Calculated properties

When zinc blende aluminium phosphide (F-43m, no. 216) (under 6 GPa) is calculated with DFT (PBEsol), the ε_s is 10.2. In the lab, AlP (F-43m) at ambient pressure shows a static permittivity of 9.8 (compilation).
We ran DFT (PBEsol) on tetragonal MgZn4O5 (I-4m2, no. 119) (-1.5% strain applied along the [001] axis) and found that its energy relative to the unstrained structure is 0.506 meV per atom.
We ran r2SCAN meta-GGA on orthorhombic Hf2Sn3O10 (Cmmm, no. 65) (lattice parameters set to Ti2Sn3O10 values) and found that its calculated band-gap energy is 3.90 eV.
When cubic VO2 (vanadium dioxide) (Fm-3m, no. 225) is calculated with PET-OMat-S (machine-learned potential), the volume per atom is 9.2 Å³/atom. Experiment gives VO2 (P21/c) a volume of 9.79 Å³/atom (diffraction).
When monoclinic Cd3HgS2Se2 (Cm, no. 8) is calculated with DFT (PBE), the hole effective mass (harmonic mean over directions) is 0.165 m0.
We ran DFT (PBEsol) on cubic silver(I) oxide (Pn-3m, no. 224) (+1.5% strain along the [110] axis, no transverse cell relaxation) and found that its calculated band-gap energy is 0.00 eV. In the lab, unstrained Ag2O (Pn-3m) shows a band gap of 1.4 eV.
We ran r2SCAN meta-GGA on orthorhombic AuAg12In3 (Pmmm, no. 47) (+1.6% strain along the [010] axis, no transverse cell relaxation) and found that its density of electronic states g(E) within roughly 0.4 eV on either side of the Fermi level is 0.280 states/eV per atom, its energy relative to the unstrained structure is 1.795 meV per atom and its σ (uniaxial, tension positive) is 2.007 GPa.
We ran SevenNet-0 (machine-learned potential) on tetragonal ZnAl2SiO6 (P4/mmm, no. 123) and found that its ΔE_f is -1.27 eV atom⁻¹.
We ran DFT (PBE) on SiO2 (P6222) and found that its ΔE_f is -2.68 eV atom⁻¹. When SiO2 (alpha quartz, P3121) is measured, the formation enthalpy is -910.94 kJ/mol.
When triclinic Mg3ZnSi4P8 (P1, no. 1) is calculated with MACE-MPA-0+D3(BJ) (machine-learned potential), the ΔE_f is -0.39 eV atom⁻¹.
We ran MACE-MPA-0 (machine-learned potential) on MnCoPtCu (Pmmm) and found that its ΔE_f is -0.12 eV atom⁻¹.
When Cd4HgSe5 (I-4m2) is calculated with r2SCAN meta-GGA, the hole effective mass (harmonic mean over directions) is 0.172 m0.
We ran MACE-MPA-0 (machine-learned potential) on tetragonal Li2PbSn (P4/mmm, no. 123) (+3% strain applied along the [110] axis) and found that its volume per atom is 22.0 Å³/atom.
When tetragonal ScVHg (I4mm, no. 107) is calculated with PET-OMat-S (machine-learned potential) (remark: not the ground state), the volume per atom is 19.2 Å³/atom.
When monoclinic NaCrSe2 (C2/m, no. 12) (under 3 GPa) is calculated with mBJ (remark: not the ground state), the net spin moment is 0.00 μB per atom. As measured, NaCrSe2 (R-3m) at ambient pressure has a saturation moment per atom of 0.75 μB (single crystal, in a saturating field, 2 K, SQUID magnetometry).
We ran GFN1-xTB (tight binding) on cubic Al4SbP3 (P-43m, no. 215) and found that its arithmetic mean of the Voigt and Reuss shear moduli is 31.15 GPa, its Young's modulus E in the Hill approximation is 81.75 GPa, its C11 is 100.5 GPa, its C12 is 58.57 GPa, its C44 is 40.63 GPa and its Poisson's ratio from the Hill-averaged bulk and shear moduli is 0.312.
We ran HSE06@PBE on SrZn2As2 (P-3m1) and found that its calculated lowest direct band-gap energy E_dir is 1.008 eV.
We ran DFT (PBEsol) on α-cobalt (P63/mmc, no. 194) (-1.2% biaxial strain parallel to (0001)) and found that its cell parameter a is 2.425 angstrom, its lattice parameter c is 3.987 angstrom, its volumetric mass density is 9.638 g cm⁻³, its average nearest-neighbor distance is 2.425 angstrom, its shortest Co–X distance (X in the first shell) is 2.425 angstrom and its longest Co–neighbour distance in the first coordination sphere is 2.436 angstrom. In experiments on unstrained Co (hcp, P63/mmc), a = 2.507, c = 4.072 Å (298 K). In experiments on unstrained Co (α, hexagonal, P63/mmc), the density is 8.9 g/cm³.
We ran DFT (PBE) on orthorhombic Ti2TaNbRu4 (Pmmm, no. 47) and found that its volume per atom is 15.3 Å³/atom.
When trigonal MnMo2CoGe2 (P3m1, no. 156) is calculated with DFT (PBEsol), the net spin moment is 0.50 μB per atom.
We ran r2SCAN meta-GGA on rhombohedral Ba2OTe (R-3m, no. 166) and found that its calculated lowest direct band-gap energy E_dir is 1.883 eV. In the lab, Ba2OTe (P4/nmm) shows an optical gap of 3.0 eV (approximate value).
We ran DFT (PBEsol) on rhombohedral KInBrI (R3m, no. 160) (under 1.5 GPa) and found that its calculated lowest direct band-gap energy E_dir is 2.415 eV.
When trigonal Sn7Si (P3m1, no. 156) (+1.5% biaxial strain parallel to (10-10)) is calculated with GFN1-xTB (tight binding), the energy relative to the unstrained structure is 3.900 meV per atom and the average in-plane normal stress (+ tensile, − compressive) is 1.331 GPa.
We ran DFT (PBE) on trigonal Ga2Al3BN6 (P3m1, no. 156) and found that its volumetric mass density is 4.245 g cm⁻³, its average nearest-neighbor distance is 1.830 angstrom, its cell parameter a is 3.078 angstrom, its lattice parameter c is 15.03 angstrom and its average nearest-neighbor distance at the 4-coordinate Ga site is 1.932 angstrom.
We ran PET-OMAD-S (machine-learned potential) on hexagonal CaAgGe (P-62m, no. 189) and found that its volume per atom is 20.7 Å³/atom.
We ran DFT-LDA on orthorhombic Sb2SiO5 (Cmc21, no. 36) and found that its volume per atom is 12.8 Å³/atom.
We ran r2SCAN meta-GGA on rhombohedral Si2GeSn (R3m, no. 160) (-1% strain applied along the [11-20] axis) and found that its energy relative to the unstrained structure is 0.938 meV per atom and its σ (uniaxial, tension positive) is -1.223 GPa.
When monoclinic Zn3P2O8 (C2/c, no. 15) (+1.2% strain applied along the [001] axis) is calculated with DFT (PBE), the longest P–neighbour distance in the first coordination sphere is 1.584 angstrom and the average strain perpendicular to the loading direction is -0.306 %.
When cubic Sc3GaGe (Pm-3m, no. 221) is calculated with PBE+rVV10L, the longitudinal sound velocity v_l (polycrystalline) is 5.462 km s⁻¹, the polycrystalline transverse sound velocity is 3.204 km s⁻¹ and the Debye characteristic temperature from elastic data is 361.7 K.
When orthorhombic SrVOF4 (Fdd2, no. 43) is calculated with PBE+U, the ΔE_f is -3.44 eV atom⁻¹.
We ran DFT (PBEsol) on trigonal GeSiC2 (P3m1, no. 156) and found that its volume per atom is 11.1 Å³/atom.
When Ag2TaNbO6 (R-3) is calculated with DFT (PBEsol), the ΔE_f is -1.95 eV atom⁻¹.